We ran PET-OMat-S (machine-learned potential) on Sn3STe2 (space group Cm) and found that its lowest ω_opt(Γ) (< 0 if imaginary) is 43.89 cm⁻¹.
When Ga3 N1 Sb2 (space group Pmm2, #25) is calculated with PBEsol, the calculated band gap is 0.00 eV.
We ran LDA on AgAlO2 (space group P63/mmc) (+2% uniaxial strain along [0001]) and found that its volume per atom is 10.8 Å³/atom. When unstrained AgAlO2 (P63/mmc) is measured, the volume is 11.09 Å³/atom (diffraction).
We ran Stillinger-Weber (force field) on Hg7 Se2 Te5 (space group R3m, #160) and found that its bulk elastic modulus is 45 GPa.
When KAlS2 (space group Ama2) is calculated with HSE06, the E_form is -1.41 eV per atom.
We ran LDA on Cd3 Hg2 Se1 Te4 (space group I4̄m2, #119) and found that its C33 is 61.65 GPa, its C44 is 17.70 GPa, its Poisson's ratio (Hill) is 0.387, its polycrystalline longitudinal sound velocity is 3.226 km s⁻¹, its aggregate shear-wave velocity V_S is 1.387 km s⁻¹ and its Debye temperature Θ_D from the average sound velocity is 147.7 K.
When Ge3 O16 Sn1 Zn8 (space group Cm, #8) is calculated with HSE06, the calculated band gap is 2.65 eV.
We ran LAK on Al2 Ge1 O5 (space group Cmcm, #63) (remark: doubtful: it includes the strain energy of another functional's geometry) and found that its E_form is -2.74 eV per atom.